DFT results

With GGA-PBEsol, we obtain for the point defect $\mathrm{V_{Ca}}^{×}$ (next to 6 Ge) in CaGaGe (P6$_{3}$/mmc, #194) (36-atom simulation cell, with respect to the elemental phases) a formation energy of 2.61 eV.
With GGA-PBE, we obtain for the (010) surface of IrNiSi2 (Pmc21) (12.0 Å film) a mean nearest-neighbour distance of 2.329 Å, a slab thickness between the outermost nuclei of 10.82 Å and a shortest nearest-neighbor distance of 2.313 Å.
With r²SCAN, we obtain for Ta$_{3}$Nb$_{3}$CN$_{5}$ (Pm, #6) an average distance from N to its 5 nearest neighbors of 2.150 Å and an average distance from C to its 5 nearest neighbors of 2.159 Å.
With LDA, we obtain for Sb substituting for Te in a sheet of WTe2 (under +1% of biaxial strain in its plane, 4.17% Sb) a calculated maximum bandgap in the neighbourhood of the Fermi energy of 1.031 eV and a calculated ε(lowest unoccupied) − ε(highest occupied) of 0.000 eV.
With PBE+D3(BJ), we obtain for Ta$_{2}$PdS$_{6}$ (C2/m, #12) a cell volume per atom of 18.7 Å³ per atom. Measurements on it find a volume of 19.25 Å³/atom (diffraction).
Calculations on TiTaC (Imma, #74) with GGA-PBEsol yield a unit-cell parameter a of 6.124 Å, a b lattice parameter of 6.165 Å and a c of 8.386 Å.
With PET-MAD-S 1.6 (machine-learned potential), we obtain for B11 TiCu a cell volume per atom of 14.1 Å³ per atom. Experimentally, TiCu (P4/nmm) has a volume of 14.22 Å³/atom (diffraction).
Calculations on Ta$_{2}$W (P4/mmm, #123) with GGA-PBE yield a N(E) within ~0.4 eV of E$_{F}$ of 0.917 states/eV per atom.